Calculated properties

## In6AsSb5 (space group P-4m2, tetragonal)
PBE results
cell parameter a: 4.646 Å
c-axis lattice parameter: 19.63 Å

## In4SeS3 (space group Pm, monoclinic), I_{S} (site 1 of 3), 1 of 12 replaced
PBE+D4 results
remark: doubtful: it includes the strain energy of another functional's geometry
ΔE_sub: 0.64 eV

## Sr2HgBi2 (space group Ibam, orthorhombic)
revTPSS results
remark: doubtful: it includes the strain energy of another functional's geometry
formation energy: -0.70 eV per atom

## monoclinic LiYO2(010) surface, film thickness 15.2 Å
PBEsol results
computed E_g (direct): 3.039 eV

## W2S3Te (space group P3m1, trigonal), neutral W_{Te}, 24 atoms per supercell, pure elements as reference
SevenNet-l3i5 (machine-learned potential) results
remark: doubtful: it includes the strain energy of another functional's geometry
defect formation energy: 3.70 eV

## GaAl2Sb3 (space group Imm2, orthorhombic)
HSE06@PBE results
computed electronic band gap: 1.34 eV

## NbTaTi2O8 (space group C2/m)
PBEsol results
remark: doubtful
DOS near E_F (about ±0.4 eV): 0.474 states/eV per atom
spin polarization near the Fermi level: 24.68 %

## Sn2S2SeTe (space group P1, triclinic), Br_{S} (site 4 of 4), 1 of 8 replaced
rVV10 results
ΔE_sub: -0.64 eV

## RhCo (space group Amm2), Fe substituting for Co, under -1.2% of biaxial strain in the (10-10) plane, 1 in 16
PET-OMat-S (machine-learned potential) results
ΔE_sub: -0.10 eV

## cubic TiC(001) surface, film thickness 8.6 Å
r2SCAN results
average distance from each atom to its closest neighbor: 2.124 Å
film thickness measured between the outermost atomic centers: 6.553 Å
minimum atomic pair distance r_min: 2.086 Å

## Ga2AlSb3 (space group Imm2, orthorhombic)
r2SCAN results
formation energy: -0.24 eV per atom

## Na4IrO4(001) surface (space group I4/m, tetragonal), film thickness 7.1 Å
PBE results
remark: doubtful
E_vac − E_F: 3.21 eV

## InGaN2(11-20) surface (space group P3m1, trigonal), film thickness 6.7 Å
HSE06@PBE results
computed electronic band gap: 1.79 eV
measured: In0.5Ga0.5N (alloy, wurtzite, P63mc): band gap = 1.75 eV (film, 295 K, optical absorption)

## WMoSe4 (space group Pmmn)
r2SCANh results
computed largest eigenvalue gap in the neighborhood of the Fermi level: 1.493 eV
computed HOMO-LUMO gap: 1.493 eV
measured: Mo0.5W0.5Se2 (monolayer, P63/mmc): optical gap = 1.63 eV (monolayer, 12 K, photoluminescence)

## K2MgZnF6 (space group Fm-3m, cubic)
SevenNet-l3i5 (machine-learned potential) results
volume per atom: 13.7 Å3/atom

## ZnSiN2 (space group R3m)
PBE results
computed largest eigenvalue gap in the neighborhood of the Fermi level: 0.586 eV
computed HOMO-LUMO gap: 0.586 eV